DFT results

compound & space group & theory & result & expt. \\
\hline
beta-NiZn & Pm-3m & DFT (PBE) & energy of formation -0.24 eV/atom & - \\
ordered In$_{0.25}$Ga$_{0.75}$As & I$\bar{4}$2m, no. 121 & r2SCAN meta-GGA & hole mass (harmonic mean over directions) 0.094 m_e & - \\
B1 CaSe & - & PET-OMAD-S (machine-learned potential) & volume 25.3 Å³/atom & - \\
zinc-blende CuCl & F-43m & DFT (PBEsol) & Poisson's ratio (Hill average) 0.423; longitudinal speed of sound in a polycrystal 4.139 km/s; transverse speed of sound in a polycrystal 1.516 km/s; elastic Debye temperature 193.5 K & Poisson's ratio = 0.396 (zincblende, Hill average from single-crystal stiffnesses, ultrasonic pulse), longitudinal speed of sound = 3.512 km/s (zincblende, Hill average from single-crystal stiffnesses, ultrasonic pulse), transverse speed of sound = 1.456 km/s (zincblende, Hill average from single-crystal stiffnesses, ultrasonic pulse), Debye temperature = 179.3 K (calorimetric, heat capacity at 2-16 K extrapolated to 0 K) \\